First-principles data

Formula; Space group; Case; Functional; Remark; Result; measured
lithium lanthanum gallium oxide Li2LaGaO4; I-42m; on the lattice of Li2LaAlO4; DFT (r2SCAN); -; "lowest optical-branch frequency at the BZ center (negative for an imaginary mode) 174.5 cm⁻¹; ⟨ε∞⟩ 3.765; isotropically averaged refractive index n(λ → ∞) 1.940; birefringence (ne − no) 0.018"; -
Cu2GaBO4; I-4; -; PBEsol+D3(BJ); -; density of states within about 0.4 eV of the Fermi energy 0.659 states/eV per atom; -
RbK5P2; P3m1; -0.75% biaxial strain in the (0001) plane; PET-OMat-S+D3(BJ) (machine-learned potential); -; volume 34.3 Å³/atom; -
cobalt aluminum tin silicide Co2Al2SnSi; Imma; -; DFT-PBEsol; -; total magnetic moment per atom 0.15 μ_B/atom; -
rhombohedral lanthanum gallium oxide; R-3c; -; DFT (r2SCAN); -; volume 11.8 Å³/atom; volume 11.91 Å³/atom (diffraction)
Hf4AgCu; P4/mmm; -; SevenNet-l3i5 (machine-learned potential); -; volume 19.8 Å³/atom; -
InAlB2N4; I-42m; -; DFT-PBEsol; -; static dielectric constant 13.9; -
intermetallic CdVPd2; P4/mmm; -; mBEEF; -; calculated band gap Eg 0.00 eV; -
AgGaI4; I-4; at 3 GPa; DFT-PBEsol; -; static dielectric constant 7.4; -
Na3WO3F3; R3; -; DFT (r2SCAN); -; volume 13.2 Å³/atom; -
La4Se3SAt4; Cm; -; PET-MAD-S 1.6+D3(BJ) (machine-learned potential); -; volume 38.0 Å³/atom; -
strontium magnesium silicide SrMgSi; P42/mmc; -; DFT (LDA); without LO-TO splitting; highest phonon wavenumber at q = 0 (without LO–TO splitting) 270 cm⁻¹; -